Calculated properties

Calculations on Mn2FeIr2CoAlGa (No. 25) (superlattice period 1 + 1) with PET-OMat-S (machine-learned potential) yield a V/N of 12.8 Å³/atom.
With PBEsol, we obtain for Sr4CdInSi2 (No. 25) (superlattice period 2 + 2) a V/N of 30.8 Å³/atom.
With r²SCAN, we obtain for LaCoCuSi2 (P4/nmm) a V/N of 16.4 Å³/atom.
Calculations on MgAgHf2Zr2Pd2 (P4mm) (3 + 3 superlattice) with r²SCAN yield a V/N of 19.4 Å³/atom.
Calculations on CaYSeS (P4mm) (4 + 4 superlattice) with PBEsol yield a V/N of 22.4 Å³/atom.
With r²SCAN, we obtain for SnS2 (No. 122) a V/N of 28.8 Å³/atom.
Experiment gives NbCr2 (Fd-3m) a volume of 14.13 Å³/atom (diffraction). With r²SCAN, we obtain for C15 NbCr2 (No. 227) a V/N of 13.7 Å³/atom.
Calculations on CoPt3Al2 (No. 8) with PET-OMat-S (machine-learned potential) yield a V/N of 14.3 Å³/atom.
Calculations on Sr2GaNbO6 (No. 225) with SevenNet-0 (machine-learned potential) yield a V/N of 12.8 Å³/atom.
With HSE06, we obtain for Ti2Rh (No. 12) a V/N of 15.5 Å³/atom.
With PBEsol, we obtain for TaNbFe2Ni4 (P4/mmm) (1 + 1 superlattice) a V/N of 11.8 Å³/atom.
Calculations on RbAuC2 (No. 131) with r²SCAN yield a V/N of 26.7 Å³/atom.
Calculations on Ni3Pd3Sn2 (No. 11) (superlattice period 2 + 2) with PBEsol yield a V/N of 14.2 Å³/atom.
With PBEsol, we obtain for CaCdSi2O6 (No. 123) (superlattice period 2 + 2) a V/N of 9.1 Å³/atom.
Calculations on Co2AgSn (No. 123) with LDA yield a V/N of 13.5 Å³/atom.
Calculations on Rh2AlIn (No. 164) (superlattice period 3 + 3) with r²SCAN yield a V/N of 14.9 Å³/atom.